When TiVAs (P4/nmm) is calculated with r2SCAN+D3(BJ)+SOC, the volume is 14.5 Å³/atom.
When W4AlIn3O16 (P-1) is calculated with r²SCAN, the volume is 11.7 Å³/atom.
We ran PET-OMAD-S (machine-learned potential) on Ba2CaMgGe2 (Pmc21) and found that its volume is 29.7 Å³/atom.
We ran HSE06 on NaCl-type KBr and found that its volume is 37.1 Å³/atom. Experiment gives it a volume of 35.69 Å³/atom (diffraction).
We ran PBEsol on Mg3Zr3Sc (Cmcm) and found that its volume is 22.4 Å³/atom.
When cubic antiperovskite Sr3NBi is calculated with PET-MAD-S 1.6 (machine-learned potential), the volume is 28.5 Å³/atom.
When Ag2CdSiS4 (Pmn21) is calculated with PBEsol, the volume is 21.5 Å³/atom.
We ran r²SCAN on Ca2MgMoO6 (Fm-3m) and found that its volume is 11.7 Å³/atom.